First-principles data

Na2LiInBr4Cl2 in P1 by PET-MAD-S 1.6 (machine-learned potential) -> formation energy -1.67 eV per atom
HgNaCsSe2 in I-4m2 by WC -> formation energy -0.84 eV per atom
NbS2H in R3m by PET-MAD-S 1.6+D3(BJ) (machine-learned potential) (remark: without LO-TO splitting) -> ω_max(Γ) 1506 cm-1
SnCu2 in P4/nmm by GGA-PBEsol -> formation energy -0.02 eV per atom
AlAgS2 in C2/c by GGA-PBEsol (remark: doubtful: it relaxed to a cell whose proportions differ from the given one's by over 8%) -> V/N 20.3 A^3/atom [experiment: AlAgS2 (P3m1): volume = 18.14 Å³/atom (diffraction)]
Al3As2Sb in P3m1, +2% biaxial strain in the (0001) plane by r²SCAN -> calculated lowest direct band-gap energy E_dir 1.069 eV
Ba2CN2Br2 in C2/m by GGA-PBEsol -> V/N 25.8 A^3/atom
Zn2Ni3Y in P6/mmm, on the lattice of YNi3Cu2 by HSE -> magnetic moment 0.00 μB per atom
InSbS3 in C2/m by DD-RSH-CAM -> calculated band gap E_g 1.79 eV
Zn3PdN in Pm-3m by HSE -> V/N 13.6 A^3/atom
TiS3 in Cmcm by rVV10 (remark: without LO-TO splitting) -> ω_max(Γ) 529 cm-1 [experiment: TiS3 (P21/m): highest zone-centre phonon = 559 cm⁻¹ (298 K, Ag mode, Raman)]
Al2GaBAs4 in Amm2 by GGA-PBEsol -> direction-averaged hole mass m_h (harmonic mean) 0.165 m_0, G_VRH 48.37 GPa, isotropic Young's modulus in the Voigt–Reuss–Hill (VRH) scheme 120.7 GPa, polycrystalline Poisson's ratio ν (Hill average) 0.248, Vickers hardness (empirical model) 7.304 GPa